Simulation summary

Calculations on HfNb2Se5Te (space group Cm) with rVV10 yield a density of states within about 0.2 eV of the Fermi energy of 0.604 states/eV per atom, a Hill shear modulus of 22.48 GPa, a Young's modulus (Voigt–Reuss–Hill average) of 56.51 GPa and a ν (Hill average) of 0.257.

Calculations on HfNb2TiC4 (space group P2/m) with WC yield a density of states within about 0.2 eV of the Fermi energy of 0.321 states/eV per atom.

Calculations on DyCu4In (space group F-43m) with HSE06 yield a density of states within about 0.2 eV of the Fermi energy of 1.304 states/eV per atom and a near-EF spin polarization of -98.39 %.

Calculations on face-centered cubic Ir with LDA yield a density of states within about 0.2 eV of the Fermi energy of 0.935 states/eV per atom, an avg. Fermi velocity vF of 7.777 10⁵ m/s, a Drude plasma energy ħω_p averaged over directions of 10.66 eV and a (ρλ)_avg over directions of 3.686 10⁻¹⁶ Ω m². As measured, Ir (Fm-3m) has a product of resistivity and mean free path of 3.8 10⁻¹⁶ Ω m² (film, 295 K, by Fuchs' model, Fuchs-Sondheimer fit of resistivity against thickness).

With PBEsol, we obtain for IrAgCu2 (space group P4/mmm) (at 10 GPa) a density of states within about 0.2 eV of the Fermi energy of 0.872 states/eV per atom and an avg. Fermi velocity vF of 3.585 10⁵ m/s.

Calculations on NaDyS2 (space group R-3m) (-1% biaxial strain in the (11-20) plane) with PBEsol yield a density of states within about 0.2 eV of the Fermi energy of 1.469 states/eV per atom, an avg. Fermi velocity vF of 0.462 10⁵ m/s, a near-EF spin polarization of -100 %, a maximum local spin moment of 4.821 Bohr magnetons, a ΔE vs. the undeformed cell of 1.364 meV per atom and a mean biaxial stress (tension positive) of -1.018 GPa.

With HSE12s, we obtain for Ti6Zn2As (space group P-62m) a density of states within about 0.2 eV of the Fermi energy of 0.600 states/eV per atom.

With r2SCAN, we obtain for MgScRuCu (space group F-43m) a density of states within about 0.2 eV of the Fermi energy of 0.294 states/eV per atom, an avg. Fermi velocity vF of 4.479 10⁵ m/s, a Drude plasma energy ħω_p averaged over directions of 3.210 eV and a (ρλ)_avg over directions of 25.95 10⁻¹⁶ Ω m².

With r2SCAN, we obtain for Ta3Si4 (space group I4/mmm) a density of states within about 0.2 eV of the Fermi energy of 0.386 states/eV per atom.

Calculations on Pd3Ag (space group Cmmm) with r2SCAN yield a density of states within about 0.2 eV of the Fermi energy of 1.060 states/eV per atom, an avg. Fermi velocity vF of 3.475 10⁵ m/s, a Drude plasma energy ħω_p averaged over directions of 6.242 eV and a (ρλ)_avg over directions of 6.817 10⁻¹⁶ Ω m².

Calculations on TiW (space group Cmmm) with MS-PBEl yield a density of states within about 0.2 eV of the Fermi energy of 1.335 states/eV per atom and an avg. Fermi velocity vF of 4.159 10⁵ m/s.

Calculations on Mg3AuGa3Ge2 (space group P-62m) with r2SCAN+SOC yield a density of states within about 0.2 eV of the Fermi energy of 0.233 states/eV per atom.

With r2SCAN+SOC, we obtain for Ti3Au2Ga (space group P4/mmm) (constrained to the Ti3Pt2Ga lattice) a density of states within about 0.2 eV of the Fermi energy of 0.935 states/eV per atom.

With HSE06, we obtain for Y2LiSb4 (space group P-4m2) a density of states within about 0.2 eV of the Fermi energy of 0.323 states/eV per atom.

With PBEsol, we obtain for OsPt4 (space group I4/m) a density of states within about 0.2 eV of the Fermi energy of 0.988 states/eV per atom, a Hill shear modulus of 135.6 GPa, a Young's modulus (Voigt–Reuss–Hill average) of 356.0 GPa, a C11 of 474.2 GPa, a C12 of 229.2 GPa and a C13 of 249.6 GPa.

Calculations on GaB3N2Sb2 (space group Imm2) with PBEsol+D3(BJ) yield a density of states within about 0.2 eV of the Fermi energy of 0.206 states/eV per atom.

With r2SCAN, we obtain for WTiSi2C4 (space group P3m1) (remark: doubtful: the average over energy may be far from the value at the Fermi level itself, and can even change the other way) a density of states within about 0.2 eV of the Fermi energy of 0.283 states/eV per atom.

Calculations on Ba2N2F (space group C2/c) (-2% biaxial strain parallel to (001)) with PBEsol yield a density of states within about 0.2 eV of the Fermi energy of 0.348 states/eV per atom and a mean biaxial stress (tension positive) of -1.878 GPa.

Calculations on ScMoSnN (space group P-6m2) with rSCAN yield a density of states within about 0.2 eV of the Fermi energy of 0.395 states/eV per atom.

With PBEsol, we obtain for Y2ZrP3 (space group I4/mmm) (-1% biaxial strain parallel to (001)) a density of states within about 0.2 eV of the Fermi energy of 0.258 states/eV per atom, a ΔE vs. the undeformed cell of 3.869 meV per atom and a mean biaxial stress (tension positive) of -3.071 GPa.

Calculations on AlZr2Ti (space group P4/mmm) (constrained to the MgZr2Ti lattice) with N12-SX yield a density of states within about 0.2 eV of the Fermi energy of 0.602 states/eV per atom and an avg. Fermi velocity vF of 4.302 10⁵ m/s.

Calculations on BaTaP2 (space group R-3m) with PBEsol yield a density of states within about 0.2 eV of the Fermi energy of 0.545 states/eV per atom, an avg. Fermi velocity vF of 4.354 10⁵ m/s, a Hill shear modulus of 52.74 GPa, a Young's modulus (Voigt–Reuss–Hill average) of 133.0 GPa, a C11 of 148.5 GPa and a C12 of 45.41 GPa.

With PBEsol, we obtain for LaAl3 (space group Pmmn) a density of states within about 0.2 eV of the Fermi energy of 0.366 states/eV per atom.

Calculations on WRh2Al (space group I4/mmm) (constrained to the TaRh2Al lattice) with optPBE-vdW yield a density of states within about 0.2 eV of the Fermi energy of 0.956 states/eV per atom, an avg. Fermi velocity vF of 2.806 10⁵ m/s, a Drude plasma energy ħω_p averaged over directions of 4.453 eV, an ωp (basal plane) of 4.615 eV, an unscreened plasma frequency along c of 4.109 eV and a (ρλ)_avg over directions of 8.440 10⁻¹⁶ Ω m².